Calculated properties

With PBEsol, we obtain for MgO3Zn2 (space group No. 36) an E_form of -1.90 eV/atom.
With PBE, we obtain for Cu3Ni (space group No. 47) a cell parameter a of 2.550 Å, a b lattice parameter of 3.577 Å, a c lattice constant of 5.108 Å, a mass per unit volume of 8.885 g/cm^3, a mean NN distance of 2.527 Å and a smallest interatomic separation of 2.514 Å.
Calculations on YFe3 (space group R-3m) with PBE yield a D(E) averaged from about 0.4 eV below to about 0.4 eV above E_F of 1.012 states/eV per atom, a spin polarization near the Fermi level of -18.39 % and a largest local magnetic moment (spin contribution) of 2.225 μB. As measured, it has an ordered moment of 1.77 μB (polycrystal, for Fe, 2 K, mean over Fe sites).
Calculations on a two-dimensional (2D) nanosheet of Bi5Pb3SbTe12 with r2SCAN yield a mean NN distance of 3.115 Å, an out-of-plane distance between the outermost atoms of 11.33 Å, a cell parameter a of 7.705 Å, a mean bond length at the Bi site for 6-fold coordination of 3.174 Å and a mean bond length at the Sb site for 6-fold coordination of 3.125 Å.
With HSE06@PBE, we obtain for the (0001) surface of Y2O3 (space group R-3c) (14.9 Å film) a calculated E_g of 3.72 eV. As measured, bulk Y2O3 (cubic, Ia-3) has a band gap of 5.6 eV.
Calculations on neutral interstitial F (F_i) in CdMgO6Zn4 (space group No. 1) (simulation box of 24 atoms) with RPBE (remark: doubtful: the moment doesn't fit the electron count, so bands are partly filled on this k-mesh) yield a total magnetic moment per cell of 0.682 μB and a largest local magnetic moment (spin contribution) of 0.095 μB.
With PBEsol, we obtain for HInO2(100) (space group No. 31) (4.9-Å-thick slab) a surface energy per unit area of 1.38 J m⁻².
Calculations on a two-dimensional (2D) nanosheet of ordered Hf0.5Zr0.5S1.5Te0.5 (space group No. 8) (layer number N = 1) with rVV10 yield an E_form of -1.38 eV/atom.
Calculations on ThCr2Si2-type As2BaRh2(101) (3.8-Å-thick slab) with PBEsol yield a surface energy per unit area of 1.10 J m⁻².
Calculations on As4Hf5Mn (space group No. 12) with SevenNet-l3i5 (machine-learned potential) yield a polycrystalline shear modulus in the Voigt-Reuss-Hill approximation of 47.02 GPa, a Young's modulus (Voigt–Reuss–Hill average) of 125.4 GPa, a max. Γ phonon freq. (computed cell) of 259.9 cm⁻¹, a ν (Hill average) of 0.334, a polycrystalline longitudinal elastic wave velocity v_l of 4.083 km s⁻¹ and a polycrystalline shear wave velocity of 2.041 km s⁻¹.
Calculations on Al4AsP3 (space group P63mc) with PET-OMat-S (machine-learned potential) yield an average volume per atom of 21.5 Å3/atom.
With MACE-MPA-0 (machine-learned potential), we obtain for CoIrRu (space group No. 44) (remark: without LO-TO splitting) a highest phonon wavenumber at q = 0 (without LO–TO splitting) of 186 cm⁻¹.
With PBE+D3(BJ), we obtain for a two-dimensional (2D) nanosheet of BiSb2ScSe3Te3 (space group No. 6) (layer number N = 1) a mean NN distance of 2.813 Å, an out-of-plane distance between the outermost atoms of 7.250 Å, a cell parameter a of 4.088 Å and a b lattice parameter of 7.144 Å.
Calculations on Li3N (space group P6/mmm) with optB88-vdW yield a reciprocal of the direction-averaged inverse hole effective mass of 1.374 m_0.
With PBE+D3(BJ), we obtain for CdHg6Se2Te5 (space group R3m) (remark: doubtful: it includes the strain energy of another functional's geometry) an E_form of -0.11 eV/atom.
With PBE, we obtain for the (010) surface of HfZrH4 (space group C2/m) (3.5 Å film) a surface energy per unit area of 1.60 J m⁻².